First-principles data

Calculations on cubic TaCo4Cu [F-43m] with TM yield a calculated band gap Eg of 0.0 eV.
Calculations on thortveitite-type dicobalt diphosphate (uud spin arrangement) with LDA yield a calculated band gap Eg of 0.0 eV.
With r²SCAN, we obtain for triclinic InSbS4 [P-1] (in the InSbSe4 lattice) a calculated band gap Eg of 0.0 eV.
With HISS+SOC, we obtain for hexagonal HfZr5Se6 [P-62m] a calculated band gap Eg of 0.0 eV.
Calculations on tetragonal MnCu14Al [P4/mmm] with mTASK yield a calculated band gap Eg of 0.0 eV.
Calculations on tetragonal WAl8 [I4/mmm] ((001)-plane biaxial strain: +1%) with r²SCAN yield a calculated band gap Eg of 0.0 eV.
With OFR2, we obtain for alpha-TiPt ((100)-plane biaxial strain: -1%) a calculated band gap Eg of 0.0 eV.
With r²SCAN+rVV10, we obtain for monoclinic WSn2S6 [C2/m] (+1% [010] uniaxial strain) a calculated band gap Eg of 0.0 eV.
With BEEF-vdW, we obtain for orthorhombic MnFePtCo [Imm2] (-3.6% strain along the [100] axis, no transverse cell relaxation) a calculated band gap Eg of 0.0 eV.
Calculations on GeSb2Te4 [R3m] (+2.4% uniaxial strain along [11-20], other dimensions held) with rev-vdW-DF2 yield a calculated band gap Eg of 0.2 eV.
With HSE06, we obtain for Cs2KMoBrCl5 [I4mm] a calculated band gap Eg of 3.6 eV.
With rVV10, we obtain for monoclinic Sn2ReS3Se3 [Cm] a calculated band gap Eg of 0.0 eV.
Calculations on rhombohedral Cr2Rh2C [R-3m] with vdW-DF2 yield a calculated band gap Eg of 0.0 eV.
With HSE06, we obtain for orthorhombic Ag2HgSnSe4 [Pmn21] (-1% [001] uniaxial strain) a calculated band gap Eg of 0.5 eV.
With HSE06, we obtain for Ca2CuO3 [Immm] (at 20 GPa) a calculated band gap Eg of 0.0 eV. Experimentally, Ca2CuO3 (Immm) at ambient pressure has a band gap of 1.7 eV (electron spectroscopy).
With LDA, we obtain for triclinic C10H10AuN2Se8 [P-1] (remark: doubtful: the gap is so narrow that the bands may be crossed or inverted) a calculated band gap Eg of 0.1 eV.
Calculations on orthorhombic Ga2SiSe [Aem2] with HSEsol yield a calculated band gap Eg of 0.8 eV.
Calculations on monoclinic Cd3Se2S [Pm] with HSE06 yield a calculated band gap Eg of 1.7 eV.
With HISS, we obtain for TaV7 [I4/mmm] (at 4 GPa) a calculated band gap Eg of 0.0 eV.
Calculations on cubic Ti3SiC [Pm-3m] with r²SCAN yield a calculated band gap Eg of 0.0 eV.
With HSE06, we obtain for monoclinic K2Li2HfTe4 [C2/m] a calculated band gap Eg of 1.1 eV.
With HSE06, we obtain for monoclinic Sn4Hg2S3Te3 [Pm] (under an applied pressure of 1 GPa) a calculated band gap Eg of 0.8 eV.
With PBEsol, we obtain for Sc3GaAl3N7 [R3m] (+2% uniaxial strain along [1-100], other dimensions held) a calculated band gap Eg of 0.9 eV.
Calculations on tetragonal PbSrTi2O6 [P4/mmm] (under an applied pressure of 6 GPa) with HSE06 yield a calculated band gap Eg of 3.2 eV. Measurements on Pb0.5Sr0.5TiO3 (alloy) find an optical gap of 3.55 eV (film).